| formula | symmetry | system | experiment | theory | remark | result |
|---|---|---|---|---|---|---|
| VAsO<sub>5</sub> | P-1 | - | - | PBE+D3(BJ) | doubtful | average electron effective mass 6.15 mₑ |
| FeSi-type CoSi | - | biaxially strained by +1% in the (001) plane | - | PET-OMat-S (machine-learned potential) | - | elastic strain energy 2.554 meV/atom; average in-plane normal stress (+ tensile, − compressive) 3.709 GPa |
| Sc<sub>2</sub>In<sub>3</sub>AlN<sub>6</sub> | Pm | -2% uniaxial deformation along [100] | - | r2SCAN meta-GGA | - | m<sub>h</sub>* (harmonic average over directions) 0.667 mₑ; elastic strain energy 4.866 meV/atom; uniaxial tensile stress (negative in compression) -6.606 GPa |
| ZrTa2C3 | P-3m1 | +2.4% uniaxial strain along [0001] | - | r2SCAN meta-GGA | - | N(E) within ~0.2 eV of E<sub>F</sub> 0.281 states/eV per atom; elastic strain energy 9.384 meV/atom; uniaxial tensile stress (negative in compression) 10.90 GPa |
| In<sub>3</sub>PAs<sub>2</sub> | Imm2 | - | - | GFN1-xTB (tight binding) | - | K<sub>0</sub> 58 GPa |
| zinc-blende GaSb | F-43m | - | bulk modulus = 56.3 GPa (zincblende) | DFT-LDA | - | K<sub>0</sub> 56 GPa |
| YSc2In2N5 | Cm | +2% biaxial strain in the (001) plane | - | DFT (PBEsol) | - | theoretical band gap E<sub>g</sub> 1.17 eV |
| alpha-Ga<sub>4</sub>GeO<sub>8</sub> | C2/m | - | - | rSCAN | doubtful: it includes the strain energy of another functional's geometry | formation enthalpy -2.07 eV atom⁻¹ |
| W<sub>2</sub>TiReS<sub>8</sub> | P3m1 | -2% uniaxial deformation along [11-20] | - | PBE+D3(BJ) | - | theoretical band gap E<sub>g</sub> 0.00 eV |
| Ti<sub>3</sub>Cu<sub>2</sub>Al<sub>2</sub> | I4mm | biaxially strained by -1.5% in the (001) plane | - | EAM (force field) | - | elastic strain energy 1.481 meV/atom; average in-plane normal stress (+ tensile, − compressive) -1.107 GPa |
| GaB2N3 | Imm2 | - | - | rSCAN | doubtful | m<sub>h</sub>* (harmonic average over directions) 0.692 mₑ |
| CaCN<sub>2</sub> | R-3m | -1.2% uniaxial deformation along [11-20] | unstrained CaCN2 (R-3m): volume = 14.54 Å³/atom (diffraction) | DFT (PBE) | - | atomic volume 14.8 Å3/atom |